Calculated properties

Compound & Space group & Method & Atomic volume [Å³/atom] & expt. \\
\hline
LiGe & Cmcm & PBEsol & 16.6 & LiGe (I41/a): volume = 17.23 Å³/atom (293 K, diffraction) \\
PbSe & I41/amd & r2SCAN+rVV10 & 28.9 & PbSe (Fm-3m): volume = 28.71 Å³/atom (diffraction) \\
tetragonal Pb2TiO6 & P42/mnm & r2SCAN+U & 12.8 & - \\
trigonal ScTiWC3 & P3m1 & r²SCAN & 10.8 & - \\